Calculated properties

According to PET-OMAD-S+D3(BJ) (machine-learned potential), hexagonal BiNbC2 in P63mc, hexagonal (under 1 GPa) has a cell volume per atom of 17.2 A^3/atom. At the PET-MAD-S 1.6 (machine-learned potential) level, wurtzite-derived MgGeN2 (+2% equibiaxial strain in (100)) shows a cell volume per atom of 12.1 A^3/atom. In experiments on VCoSi (Pnma), the volume is 12.23 Å³/atom (293 K, diffraction). At the AM05 level, cubic VCoSi in F-43m, cubic shows a cell volume per atom of 12.9 A^3/atom. Experimentally, Rh (Fm-3m) at ambient pressure has a volume of 13.75 Å³/atom (diffraction). According to r2SCAN, hexagonal close-packed Rh (under 1.5 GPa) has a cell volume per atom of 13.7 A^3/atom. According to PBEsol, rhombohedral InGaAl2Se6 in R3, rhombohedral (+2.4% equibiaxial strain in (0001)) has a cell volume per atom of 22.5 A^3/atom. Measurements on unstrained AgCl (Fm-3m) find a volume of 21.33 Å³/atom (diffraction). At the GFN1-xTB (tight binding) level, rock-salt AgCl in Fm-3m (+1.5% uniaxial strain along [001]) shows a cell volume per atom of 21.9 A^3/atom. At the PBE+D3(BJ)+SOC level, GeC3 in P-6m2 shows a cell volume per atom of 13.4 A^3/atom. In the lab, CuAl (C2/m) shows a volume of 14.03 Å³/atom (diffraction). According to r2SCAN, tetragonal CuAl in P4/mmm, tetragonal has a cell volume per atom of 12.9 A^3/atom. According to r2SCAN+D3(BJ)+SOC, hexagonal ZrMoN2 in P-6m2, hexagonal has a cell volume per atom of 10.8 A^3/atom. Experiment gives unstrained TiSi2 (Fddd) a volume of 14.14 Å³/atom (diffraction). At the PBE level, C54 TiSi2 in Fddd, orthorhombic (+1.5% strain applied along the [100] axis) shows a cell volume per atom of 14.4 A^3/atom. According to SevenNet-0 (machine-learned potential), cubic Na3PBr6 in Fm-3m, cubic (under 1 GPa) has a cell volume per atom of 30.3 A^3/atom. In experiments on unstrained ZrSiO4 (I41/amd), the volume is 10.88 Å³/atom (diffraction). At the SevenNet-0 (machine-learned potential) level, ZrSiO4 in F-43m (-0.5% biaxial strain in the (110) plane) shows a cell volume per atom of 23.9 A^3/atom.